Calculated properties

compound & symmetry & system & theory & remark & result & experiment \\
\hline
Mg$_2$MnIBr$_5$ & Cm & spins ferromagnetic & PBEsol+SOC & - & magnetic moment 0.56 μB/atom & - \\
3R-LaCuO$_2$ & - & +3% biaxial strain in the (11-20) plane, other dimensions held & MS1 & - & calculated smallest direct gap 2.961 eV & - \\
Ba$_2$CdBi$_2$ & Cmc2$_1$ & - & PET-OMat-S (machine-learned potential) & - & volume 41.4 Å³/atom & - \\
AuNiSn & P-62m & - & WC & - & density of states within about 0.2 eV of the Fermi level 0.585 states/eV per atom & - \\
CrPt & P4/mmm & -1% uniaxial strain along [001] & DFT-r2SCAN & - & volume 14.4 Å³/atom & - \\
TaNb$_5$Mo$_6$ & Immm & -3% biaxial strain in the (100) plane & DFT-r2SCAN & - & volume 16.2 Å³/atom & - \\
MnIr$_7$ & I4/mmm & - & DFT-PBEsol & - & volume 13.8 Å³/atom & - \\
La$_4$CuAg$_2$In & R$\bar{3}$m & - & DFT-PBEsol & - & density of states within about 0.2 eV of the Fermi level 1.019 states/eV per atom & - \\
β-Mn-type Mo$_3$Al$_2$C & - & - & TM & - & density of states within about 0.4 eV of the Fermi level 0.663 states/eV per atom & - \\
Co$_4$AgFe & Pmm2 & - & DFT-PBEsol & - & volume 11.7 Å³/atom & - \\
WC & P213 & - & DFT-PBEsol & - & reflectance at 589 nm 54.17 %; refractive index at 589 nm 3.178; extinction coefficient at 589 nm 3.206; refractive index at 193 nm 2.625; extinction coefficient at 193 nm 3.212 & - \\
Co$_4$AgRu$_5$ & P4/mmm & - & DFT-r2SCAN & doubtful & magnetic moment 0.76 μB/atom & - \\
Cd$_5$ZnSTe$_5$ & Pmm2 & - & M05 & - & onset of strong absorption (10 per μm) 3.542 eV; reflectance at 589 nm 19.81 %; refractive index at 589 nm 2.604; extinction coefficient at 589 nm 0.000; refractive index at 193 nm 2.436; extinction coefficient at 193 nm 2.540 & - \\
C$_{16}$H$_4$Cl$_4$As$_4$ & P$\bar{1}$ & at 1.5 GPa & rVV10 & - & density 2.702 g/cm³ & - \\
Mo$_2$Nb$_2$CN & P3m1 & - & DFT-r2SCAN & - & formation energy -0.46 eV/atom & - \\
Pb$_2$SeBr$_2$ & R$\bar{3}$m & - & DFT-HSE06 & - & calculated band gap 2.03 eV & - \\
La$_2$IrIn$_8$ & P4/mmm & - & WC & - & calculated band gap 0.00 eV & - \\
tellurite (tellurium dioxide) & - & -1.6% uniaxial strain along [001] & r²SCAN+D3(BJ) & - & volume 15.1 Å³/atom & unstrained TeO2 (Pbca): volume = 15.36 Å³/atom (diffraction) \\
MgSn$_2$ZnO$_4$ & Pmm2 & - & rev-vdW-DF2 & - & formation energy -1.59 eV/atom & - \\
HfTiMo$_2$Si$_4$ & Pmm2 & at 6 GPa & DFT-r2SCAN & - & lattice constant a 3.141 Å; lattice constant b 7.871 Å; lattice constant c 4.800 Å; density 7.425 g/cm³; mean distance to the nearest neighbour 2.567 Å; shortest distance from Hf to its first shell of neighbours 2.670 Å & - \\
MnFe$_3$ & P4/mmm & - & DFT-PBEsol & - & formation energy 0.04 eV/atom & - \\
AuCd$_2$AlTe$_4$ & I$\bar{4}$2m & - & MACE-MPA-0+D3(BJ) (machine-learned potential) & - & volume 32.3 Å³/atom & - \\
BaSrW$_2$O$_8$ & I$\bar{4}$ & - & DFT-r2SCAN & - & calculated smallest direct gap 4.950 eV & - \\
p-chloranil (C$_6$Cl$_4$O$_2$) & - & +1.5% biaxial strain in the (001) plane & rVV10 & - & calculated smallest direct gap 1.350 eV & - \\
Sc$_2$TaMn & Imm2 & - & PET-OMat-S (machine-learned potential) & - & shear modulus (Hill average) 51.37 GPa; Young's modulus (Hill average) 131.1 GPa; Poisson's ratio (Hill average) 0.276; longitudinal speed of sound in a polycrystal 4.781 km/s; transverse speed of sound in a polycrystal 2.661 km/s; elastic Debye temperature 332.7 K & - \\
Zr2MnZn & P4/mmm & - & DFT-HSE06 & - & bulk modulus 130 GPa & - \\
Hf2TaSe4Te2 & C2/m & - & r²SCAN+D3(BJ) & - & density of states within about 0.2 eV of the Fermi level 0.339 states/eV per atom & - \\
HfZrIr$_2$Co$_2$In$_2$ & P$\bar{4}$m2 & -1.6% biaxial strain in the (001) plane & DFT-PBEsol & - & volume 15.8 Å³/atom & - \\
AlB$_2$As$_3$ & P6$_3$mc & - & DFT-PBEsol & - & volume 16.5 Å³/atom & - \\
CaPbMo$_2$O$_8$ & I$\bar{4}$ & - & DFT (LDA) & - & hole mass (harmonic mean over directions) 1.990 m_e & - \\
Y$_3$N$_2$ & R$\bar{3}$m & - & vdW-DF3-opt1 & - & density of states within about 0.2 eV of the Fermi level 0.650 states/eV per atom & - \\
IrIn$_2$ & Fddd & -2.25% uniaxial strain along [100], other dimensions held & DFT-HSE06 & - & calculated band gap 0.00 eV & - \\